First-principles data

InO in I4/mmm was studied in r2SCANh, where its mean atomic volume equals 18 A^3/atom. CoIrSb6 in Pccm was studied in r2SCAN, where its mean atomic volume equals 24 A^3/atom. Experimentally, LiSr2InB4O10 (P21/c) has a volume of 11.30 Å³/atom (diffraction). LiSr2InB4O10 in P21/c was studied in r2SCAN, where its mean atomic volume equals 11 A^3/atom. AcAlLi2S4 in I-42m was studied in r2SCAN, where its mean atomic volume equals 21 A^3/atom. Nb2Ti2V3Zn5 in P-6m2 was studied in r2SCAN, where its mean atomic volume equals 15 A^3/atom. InNb2Zr2 in I4/mmm was studied in r2SCAN, where its mean atomic volume equals 21 A^3/atom. Within r2SCAN+rVV10, Zn4P2Te in Fd-3m is found to have a mean atomic volume of 21 A^3/atom. BeTe in F-43m was studied in r2SCAN+rVV10, where its mean atomic volume equals 22 A^3/atom. Within r2SCANh, CdK2S2SeSnTe in Cm is found to have a mean atomic volume of 29 A^3/atom. Within r2SCAN, N3W2 in P63/mmc is found to have a mean atomic volume of 12 A^3/atom. Within r2SCAN, Fe3Rh in Fm-3m is found to have a mean atomic volume of 13 A^3/atom. Within r2SCAN+U, Mg3NiO4 in R-3m is found to have a mean atomic volume of 9 A^3/atom. Within vdW-DF3-opt2, HfTe4 in P21/m is found to have a mean atomic volume of 32 A^3/atom. Within HSE06, HfO6Pb2 in Pnnm is found to have a mean atomic volume of 13 A^3/atom. Pd2TiO6 in C2/m was studied in r2SCAN, where its mean atomic volume equals 15 A^3/atom. Within r2SCAN+rVV10, YPtSe in P4/nmm is found to have a mean atomic volume of 21 A^3/atom.